First-principles data

monoclinic LuBiO₄ in C2/c was studied in r2SCAN+D3(BJ)-ATM, where its hole mass (harmonic mean over directions) equals 2.895 m_e.

monoclinic In₄Sb₃P in Cm (+2% axial strain in the [001] direction) was studied in r2SCAN, where its lattice constant a equals 16.79 Å, its lattice constant b equals 4.486 Å, its lattice constant c equals 7.957 Å, its density equals 5.379 g/cm³, its mean distance to the nearest neighbour equals 2.715 Å and its shortest distance from Sb to its first shell of neighbours equals 2.794 Å.

Within HSE06, tetragonal HfRuNiSi₂ in I4̄m2 is found to have a volume of 14.2 Å³/atom.

Within PET-OMat-S (machine-learned potential), orthorhombic Ti₃VSi₄ in Pmmm is found to have a bulk modulus of 140 GPa.

Within r2SCAN, MgSn2Bi2 in Cmc21 (remark: doubtful: it relaxed to a cell whose proportions differ from the given one's by over 8%) is found to have a bulk modulus of 31 GPa.

cubic strontium chloride was studied in HSE06, where its calculated smallest direct gap equals 6.816 eV. Experiment gives SrCl2 (Fm-3m) a band gap of 7.5 eV (Cl K and L2).

tetragonal TaAu₅ in P4/mmm was studied in PBEsol, where its volume equals 17.0 Å³/atom.

Within r2SCAN+rVV10, SnBi2Se2Te2 in R3m (remark: without LO-TO splitting) is found to have a top optical phonon of 170 cm-1.